DFT results

| Formula | Symmetry | System | Method | Remark | Result | measured |
|---|---|---|---|---|---|---|
| tetragonal MgZr₄O₉ | I4̄ | - | HSE06 hybrid DFT | - | computed direct gap Eg^dir 5.63 eV | - |
| cubic TaFeOsAl | F4̄3m | (110) slab, ISPIN = 1 | r2SCAN meta-GGA | - | work function Φ 4.71 eV | - |
| orthorhombic Tl₃Lu₂AlCl₁₈ | P2₁2₁2 | - | r2SCAN meta-GGA | - | formation energy per atom -1.57 eV atom⁻¹ | - |
| cubic In₃₂P₃₁I | P4̄3m | - | r²SCAN+rVV10 | - | cell volume per atom 26.0 Å3/atom | - |
| tetragonal Cu₂CdGeSe₄ | - | - | HSE06 hybrid DFT | - | computed direct gap Eg^dir 0.88 eV | band gap 1.29 eV (300 K) |
| monoclinic KLiAgAsSe₂S₂ | C2 | - | r²SCAN+rVV10 | - | mass density 3.90 g/cm³; formation energy with respect to competing phases 24 meV atom⁻¹; cohesive energy per atom 3.23 eV atom⁻¹ | - |
| AgTaO3 | R-3c | - | r2SCAN meta-GGA | without LO-TO splitting | highest phonon wavenumber at q = 0 (without LO–TO splitting) 927 1/cm | - |
| shcherbinaite (V₂O₅) | - | neutral vacancy on the vanadium sublattice, V-rich | r2SCAN meta-GGA | - | defect formation enthalpy ΔHf 11.49 eV | - |
| hexagonal Ti₃Ga₂B₄ | P6̄m2 | - | r2SCAN meta-GGA | - | cell volume per atom 11.6 Å3/atom | - |
| Mg3Zn5Mo8O31(O2) | Pm | - | r2SCAN meta-GGA | - | magnetic moment 0.00 μB per atom | - |
| orthorhombic Ni₁₁Fe₂O₁₄ | Pmma | - | HSE06 hybrid DFT | the magnetic order is undecided | highest magnetic moment on any atom 3.98 μ_B; volume magnetization μ0M 0.00 T; energy advantage of parallel spin alignment over the best alternative arrangement -121 meV per magnetic atom | - |
| tetragonal CsRh₈Be₂Al₄Te₂ | P4/mmm | - | r2SCAN meta-GGA | - | surface energy of the most stable facet and termination 0.25 J m-2; work function of the most stable termination of the lowest-energy surface 0.98 eV | - |
| rhombohedral Ir₂Mo₃O₁₂ | R3̄c | - | r²SCAN+U | - | formation energy per atom -1.57 eV atom⁻¹ | - |
| tetragonal TiIr₅Ga₂ | I4/mmm | - | r2SCAN meta-GGA | - | magnetic moment 0.00 μB per atom | - |
| monoclinic CoHf₂₉N₄₀ | C2/m | - | r2SCAN meta-GGA | - | magnetic moment 0.00 μB per atom | - |
| RbVN2 | Pbca | - | HSE06 hybrid DFT | - | computed direct gap Eg^dir 1.51 eV | - |